Calculated properties

| Compound | Symmetry | System | Method | Volume [Å³ per atom] | lab value |
|---|---|---|---|---|---|
| C40 CrSi2 | P6222 | at 3 GPa | PET-OMAD-S (machine-learned potential) | 11.4 | CrSi2 (P6422) at ambient pressure: volume 12.02 Å³/atom (diffraction) |